[PBE force theorem, mean field] Co4Fe3Ti (space group P4/mmm), transition: Curie: mean-field Curie temperature from the magnetic force theorem = 1727 K
[r²SCAN] CaAu2(CN)4 (space group C2/m): atomic volume = 18.5 Å³/atom
[r2SCAN+D4] Hf2SiS6 (space group P-31m): theoretical energy band gap = 0.68 eV
[RPBE] MgRh2H6 (space group I4/mmm), compare: mixture: V0 (RPBE) = 11.13 Å³/atom, formation energy computed using the RPBE functional = -0.008 eV/atom
[PBE] terbium arsenide (space group Fm-3m): ρ_calc = 7.77 g/cm3, energy above the convex hull of competing phases = -363 meV per atom, density of states at the Fermi energy = 0.11 per eV per atom
[PBEsol] EuBi(BO3)2 (space group R-3): Hubbard-I promotion energy of an f electron into empty conduction states = 8.7 eV
[PBE] zinc manganite (space group I4_1/a): atomic volume = 10.9 Å³/atom; vs experiment: ZnMn2O4 (I41/amd): volume = 10.80 Å³/atom (diffraction)
[r²SCAN] PbRaBr4 (space group R-3m): ρ_calc = 5.62 g/cm3, energy above the convex hull of competing phases = 30 meV per atom
[r2SCAN+rVV10] ReVCl6 (space group R3): energy above the convex hull of competing phases = 25 meV per atom
[PBE] B2 CdSc: ρ_calc = 5.88 g/cm3, energy above the convex hull of competing phases = -95 meV per atom, cohesive energy Ec = 2.73 eV/atom, density of states at the Fermi energy = 1.06 per eV per atom
[r2SCAN+rVV10] rhenium tetrafluoride (space group Cmce): theoretical energy band gap = 1.58 eV
[r²SCAN] NbZr2EuN4 (space group P6_3/mmc): formation enthalpy = -1.64 eV/atom
[GW (G₀W₀@r2SCAN)] TlRbBr3 (space group C2/m), start: r²SCAN: theoretical energy band gap = 3.60 eV
[PBE] Sc7Sn (space group P-6m2): highest magnetic moment on any atom = 0.08 μB, spontaneous magnetization = 0.03 T, absolute value of the spin polarization at EF = 3 %, energy gain of the FM state over the most stable alternative spin configuration = 0.0 meV per magnetic atom
[PBE] La3Cr4O12 (space group Pmmm): shear elastic modulus = 92 GPa, Young's modulus (Y) = 237 GPa
[r²SCAN] RhBiS (space group P2_13): theoretical energy band gap = 0.59 eV